Crystal  Space group  Case  measured  Theory  Remark  Result
hexagonal Cu5 Lu1  P6/mmm  lattice fixed to that of LuNi5  -  r²SCAN  -  average nearest-neighbor distance 2.457 Å; avg. 1NN shell distance (Cu site) 2.395 Å
MgCd2Zn3S6  P3m1  P3m1 order with 7% unlike pairs  -  r²SCAN  -  formation energy from the elements -1.0 eV/atom
orthorhombic Ba2 Ge1 Mg6 Si2  Imm2  -  -  r2SCAN-L  -  mean density of states in a window of roughly ±0.4 eV centred on EF 0.374 states/eV per atom
monoclinic O8 P2 Rb1 Ta1  C2/m  -  -  EV93  doubtful  mh* (harmonic average over directions) 3.793 m₀
trigonal As1 In6 N2 P3  P3m1  -  -  GGA-PBEsol  -  lowest q = 0 optical phonon frequency ν_opt (minus sign if imaginary) 28.60 cm⁻¹
cubic Al1 Co2 Mn1  Pm-3m  -  -  r²SCAN  doubtful: the average over energy may be far from the value at the Fermi level itself, and can even change the other way  mean density of states in a window of roughly ±0.4 eV centred on EF 0.812 states/eV per atom
PtN2O2  R-3m  -1.2% uniaxial strain along [1-100]  -  HSE06+D3(BJ)  -  strong-absorption onset (α = 10 μm⁻¹) 3.939 eV; reflectivity R(λ = 589 nm) 14.33 %; refractive index at 589 nm 2.218; extinction coefficient at 589 nm 0.000; refractive index at 193 nm 1.677; extinction coefficient at 193 nm 1.615
cubic Co1 In1 Mn2  F-43m  +3.6% biaxial strain in (001), no Poisson relaxation  -  PET-OMat-S (machine-learned potential)  -  strain energy Es 35.53 meV atom⁻¹; direction-averaged in-plane stress σip (positive for tension) 9.151 GPa
WO2  I41/amd  -  WO2 (P21/c): volume 11.09 Å³/atom (diffraction)  GGA-PBEsol  -  mean atomic volume 11 Å³ per atom
trigonal Co1 Cu1 Sn2  P-3m1  -  -  vdW-DF  -  mean atomic volume 19 Å³ per atom
tetragonal Cl5 Cs3 Mn1  I4/mcm  -  -  PBEsol+DMFT  -  long-time d-shell moment in the paramagnet (maximum over sites) 4.838 μB; max. instantaneous d moment 4.854 μB
cubic Al1 Nb1 O6 Pb2  Fm-3m  uniaxially strained by +1.2% along [110]  -  optB88-vdW  -  mh* (harmonic average over directions) 0.429 m₀
tetragonal Na1 Nb1 O6 W1  P-42_1m  biaxially strained by -1% in the (001) plane  -  evGW0@r2SCAN  -  calculated band gap 4.2 eV
monoclinic Bi2 S2 Sb1  C2/m  -  -  MVS  -  calculated Eg^dir 0.919 eV
tetragonal Ca2 Ge1 O6 Sn1  I4/m  lattice fixed to that of Ca2TiGeO6  -  r²SCAN  -  strong-absorption onset (α = 10 μm⁻¹) 5.052 eV; reflectivity R(λ = 589 nm) 10.57 %; refractive index at 589 nm 1.964; extinction coefficient at 589 nm 0.000; refractive index at 193 nm 2.282; extinction coefficient at 193 nm 0.252
C6Al2Cl10N2Te4  P-1  -  -  r2SCAN+D3(BJ)  -  mean atomic volume 25 Å³ per atom